Calculated properties

PET-OMat-S (machine-learned potential) predicts that Sc2ZrPd2Pt (space group Immm) has a volume of 19 Å³ per atom. LDA predicts that RhPI2 (space group P3m1) has a volume of 24 Å³ per atom. r²SCAN predicts that rock-salt hafnium nitride (space group Fm-3m) (+0.8% axial strain in the [111] direction) has a volume of 12 Å³ per atom. In the lab, unstrained HfN (Fm-3m) shows a volume of 11.53 Å³/atom (diffraction). r²SCAN predicts that ZnSnAs2 (zinc tin arsenide) (space group R3m) has a volume of 25 Å³ per atom. Experimentally, ZnSnAs2 (I-42d) has a volume of 25.04 Å³/atom (diffraction). GGA-PBEsol gives ordered Sn0.375Ge0.625 (space group R3m) a volume of 27 Å³ per atom. PET-MAD-S 1.6 (machine-learned potential) predicts that Zr2Ag3 (space group P4/nmm) (+1% equibiaxial strain in (100)) has a volume of 19 Å³ per atom. r2SCAN+D3(BJ) gives Ar (argon) (space group Pm-3n) (under an applied pressure of 6 GPa) a volume of 25 Å³ per atom. r²SCAN gives Sc2AsS (space group P63/mmc) a volume of 19 Å³ per atom. optB88-vdW gives HfTiMoCo (space group P4mm) a volume of 16 Å³ per atom. HSE06 gives KBaP (space group F-43m) a volume of 37 Å³ per atom. vdW-DF-cx predicts that ZrRu2Si (space group Fm-3m) (-3% uniaxial strain along [001]) has a volume of 14 Å³ per atom. WC gives zinc-blende SiGe (space group F-43m) (+0.75% uniaxial strain along [110]) a volume of 22 Å³ per atom. rVV10 gives ZrS2 (space group P63mc) a volume of 23 Å³ per atom. PBEsol+D3(BJ) gives InB4NAs4 (space group R3m) a volume of 14 Å³ per atom. TM predicts that L11 PtCu (space group R-3m) (at 9 GPa) has a volume of 13 Å³ per atom. r²SCAN predicts that KNaTeBr6 (space group P312) has a volume of 37 Å³ per atom. MACE-MPA-0+D3(BJ) (machine-learned potential) predicts that PtS2 (space group R-3m) (-1.2% biaxial strain in the (0001) plane) has a volume of 18 Å³ per atom. Experiment gives unstrained PtS2 (P-3m1) a volume of 18.26 Å³/atom (diffraction). rVV10 predicts that Mg3Pt2ZnSi2 (space group P3m1) has a volume of 17 Å³ per atom. GGA-PBEsol gives TaV7W2Cr2 (space group I4mm) a volume of 13 Å³ per atom. r²SCAN predicts that CsScS2 (space group P63/mmc) has a volume of 26 Å³ per atom. HSE06 predicts that MgPb2SnS4 (space group C2/m) (under an applied pressure of 3 GPa) has a volume of 23 Å³ per atom. GGA-PBEsol gives In4S4TeSe (space group C2/m) a volume of 26 Å³ per atom. BEEF-vdW predicts that Sc2C (space group P63mc) has a volume of 18 Å³ per atom. HSE06 gives InGa3AlN5 (space group R3m) a volume of 12 Å³ per atom.